{"compound": "Ca3Nb4O12F2", "space_group": "R-3m", "experiment": "Ca3Nb4O12F2 (P4332): volume = 13.59 Å³/atom (diffraction)", "method": "HSE06", "mean atomic volume [A^3/atom]": 13}
{"compound": "CaTi2SnO6", "space_group": "Amm2", "system": "(031) surface", "method": "r2SCAN", "surface energy γ [J/m^2]": 1.0}
{"compound": "K2SO3", "space_group": "P-3m1", "method": "r2SCAN", "bulk modulus B_0 [GPa]": 34}
{"compound": "magnesite (MgCO3)", "space_group": "R-3c", "experiment": "density = 3.04 g/cm³ (298 K)", "method": "HSE06", "calculated direct band gap [eV]": 7.77, "volumetric mass density [g/cm^3]": 3.00, "formation energy ΔE_cp relative to the most competing phases [meV per atom]": -124}
{"compound": "CdBa2Te3", "space_group": "Pnma", "system": "(001) slab", "method": "r2SCAN+rVV10", "surface energy γ [J/m^2]": 0.4}
{"compound": "ZnSc2N", "space_group": "Cmcm", "system": "(041) slab", "method": "r2SCAN", "surface energy γ [J/m^2]": 1.8}
{"compound": "SnZnCu2Te2S2", "space_group": "C2", "method": "HSE06", "calculated electronic band gap [eV]": 0.8}
{"compound": "GeSb2Se4", "space_group": "R3m", "system": "(11-20) slab", "method": "r2SCAN+rVV10", "surface energy γ [J/m^2]": 0.5}
{"compound": "CaZrN2", "space_group": "R-3m", "method": "AMSET (on HSE06's bands)", "electron mobility in the photodiode [cm²/Vs]": 317.7, "photodiode hole mobility μ_h [cm²/Vs]": 146.9}
{"compound": "CrMgF6", "space_group": "R-3", "method": "r2SCAN", "modulus of elasticity in shear [GPa]": 36, "Young's modulus E [GPa]": 76}
{"compound": "Pr2TeS", "space_group": "R3m", "system": "(01-18) slab", "method": "r2SCAN+rVV10", "surface energy γ [J/m^2]": 1.1}
{"compound": "Cu2SrO2", "space_group": "I41/amd", "method": "an independent-particle absorption spectrum (r2SCAN+rVV10, shifted to HSE06's gap)", "calculated absorption onset relative to the band gap [eV]": 0.02, "birefringence at a wavelength of 589 nm": 0.087, "real refractive index (589 nm)": 2.37}
{"compound": "VTi2O5", "space_group": "C2/c", "system": "gap: HSE06, wavelength: 193, period: 100, width: 30, height: 300", "method": "r2SCAN+U with the gap of HSE06, with independent particles", "film n at 193 nm": 2.19, "extinction coefficient k of the film at 193 nm": 1.17}
{"compound": "Al4Cu2Li3", "space_group": "P-3m1", "method": "r2SCAN", "modulus of elasticity in shear [GPa]": 65, "Young's modulus E [GPa]": 154}
{"compound": "ZnCs4P2", "space_group": "R-3m", "method": "r2SCAN+U", "E_form [eV per atom]": -0.5}
{"compound": "PdSc2S", "space_group": "Cmcm", "system": "(010) slab", "method": "r2SCAN+rVV10", "surface energy γ [J/m^2]": 0.9}